Crystal	Symmetry	System	experiment	Method	Average volume per atom [Å^3/atom]
hexagonal FeSi	P6$_{3}$/mmc, no. 194	initialized in the NiAs-type phase	-	PBEsol	10.9
L12 Pt$_{3}$In	Pm$\bar{3}$m, no. 221	-	volume 15.86 Å³/atom (diffraction)	LDA	15.7
trigonal HfSnS$_{4}$	P3m1, no. 156	-	-	PBE+D3(BJ)	22.3
cubic EuOs$_{4}$Sb$_{12}$	Im$\bar{3}$, no. 204	-	-	PBE+U	24.7
hexagonal ScAl$_{3}$C$_{3}$	P6$_{3}$/mmc, no. 194	ε_[0001] = +0.5%, uniaxial	unstrained ScAl3C3 (P63/mmc): volume 11.68 Å³/atom (diffraction)	r2SCAN	11.6
AgSbCl4	C2/m	+3% biaxial strain in the (100) plane	-	PBE+D3(BJ)	27.6
zinc blende GaN	-	-	GaN (P63mc): volume 11.52 Å³/atom (diffraction)	r2SCAN	11.4
hexagonal PdCuP	P$\bar{6}$2m, no. 189	-	-	PBEsol	13.2
trigonal Te	-	(0001) in-plane biaxial strain of -0.8%	unstrained Te (P3221): volume 33.77 Å³/atom (diffraction)	rev-vdW-DF2	33.1
TiNb2N3	P-3m1	-	-	PBEsol	10.1
cubic Ge$_{5}$C$_{3}$	P$\bar{4}$3m, no. 215	-	-	PBEsol	14.3
orthorhombic MgGeN$_{2}$	-	(001) in-plane biaxial strain of -2%	-	PBE+D3(BJ)	11.7